When trigonal Mo1 S1 Se1 [P3m1, trigonal] (+3% biaxial strain in the (0001) plane) is calculated with HSE06@PBE, the calculated direct band gap is 0.996 eV.
When monoclinic Ge1 Ni3 Pt1 Si3 [Pm, monoclinic] is calculated with DFT-r2SCAN, the cell volume per atom is 13.1 Å³/atom.
Experimentally, ZrCl4 (P2/c) at ambient pressure has a volume of 27.82 Å³/atom (diffraction). We ran PBE+D3(BJ) on ZrCl4 [P2/c] (at 4 GPa) and found that its cell volume per atom is 23.1 Å³/atom.
Measurements on ZnSe (F-43m) find a shear modulus of 29.1 GPa, a Young's modulus of 70.3 GPa (polycrystal, CVD), a C11 of 85 GPa (cubic, single crystal, 298 K), a C12 of 48.8 GPa (cubic, 293 K) and a C44 of 40.7 GPa (cubic, single crystal, 298 K). We ran PBEsol+D3(BJ)+SOC on zinc-blende ZnSe [F-43m] and found that its G_Hill is 29.03 GPa, its E_VRH is 76.52 GPa, its elastic stiffness coefficient c11 is 93.56 GPa, its elastic stiffness coefficient c12 is 58.42 GPa and its elastic stiffness coefficient c44 is 40.64 GPa.